Calculated properties

Task: estimate the PET-OMat-S (machine-learned potential) result for SiGe [Amm2, No. 38] (fixed SiSn cell) (remark: without LO-TO splitting).
Answer: highest zone-center phonon frequency 346 cm-1
When Si0.5Ge0.5 (diamond-type random alloy, Fd-3m) is measured, the highest zone-centre phonon is 490 cm⁻¹ (film, 300 K, Raman scattering).

Task: estimate the HISS result for WRh [Pmma].
Answer: volume 14 Å³/atom

Q: What does DFT (r2SCAN) give for La2PdCuGe2 [P-6m2, No. 187] (P = 6 GPa)?
A: The lattice constant a is 4.250 Å, the lattice constant c is 8.173 Å, the density is 7.703 g/cm³, the mean distance to the nearest neighbour is 2.698 Å, the shortest distance from Pd to its first shell of neighbours is 2.454 Å and the longest distance from Pd to its first shell of neighbours is 2.454 Å.

Q: What does DFT (PBEsol) give for GaAl4As2Bi3 [I-4m2]?
A: The computed band gap is 0.0 eV.

Q: What does DFT (r2SCAN) give for Sc2YAl2N5 [R3m] (+1.5% biaxial strain in the (0001) plane)?
A: The volume is 11 Å³/atom.

Q: What does SCAN+rVV10 give for HfGeN2O [I4mm] (on the lattice of HfZrN2O)?
A: The density of states within about 0.2 eV of the Fermi level is 0.063 states/eV per atom.

Q: What does PET-MAD-S 1.6 (machine-learned potential) give for LiCu2BiS4 [I-42m] (-0.75% biaxial strain in the (001) plane)?
A: The lowest optical phonon at the zone centre (negative if imaginary) is 72.39 cm⁻¹.

Task: estimate the r²SCAN+rVV10 result for ZrMoSe3Te [P3m1, No. 156] (+1% (0001) biaxial strain).
Answer: lowest optical phonon at the zone centre (negative if imaginary) 19.38 cm⁻¹

Q: What does DFT (r2SCAN) give for CaLaNiCu [Amm2, No. 38]?
A: The lattice constant a is 4.136 Å, the lattice constant b is 4.010 Å, the lattice constant c is 11.20 Å, the density is 5.386 g/cm³, the mean distance to the nearest neighbour is 2.760 Å and the shortest distance from Ni to its first shell of neighbours is 2.525 Å.

Task: estimate the CHGNet 0.3.0+D3(BJ) (machine-learned potential) result for ZnTe [F-43m, No. 216] (uniaxial [110] strain of +2.4%).
Answer: energy relative to the unstrained cell 0.758 meV/atom and uniaxial stress, positive in tension 0.337 GPa

Task: estimate the DFT (r2SCAN) result for InLuZn [P-62m, No. 189].
Answer: volume 21 Å³/atom

Q: What does EV93 give for Be4Si3CN8 [C2, No. 5] (-3.6% [001] uniaxial strain, lateral dimensions fixed)?
A: The mean electronic relative permittivity is 4.416 and the long-wavelength refractive index (mean over directions) is 2.101.